DFT (LDA) run on PtTe (#166) finished: mean atomic volume = 22.3 Å³ per atom; vs expt.: volume 22.65 Å³/atom (diffraction)
DFT-PBE run on Co2Ni2SiGe (P-6m2), at 8 GPa finished: mean atomic volume = 10.9 Å³ per atom
DFT-PBEsol run on Hg2MgZnS4 (P3m1), P3m1 order with 40% unlike pairs finished: mean atomic volume = 23.1 Å³ per atom
DFT-r2SCAN run on ordered Hg0.25Zn0.75S (#115), biaxially strained by -2.4% in the (001) plane finished: mean atomic volume = 20.6 Å³ per atom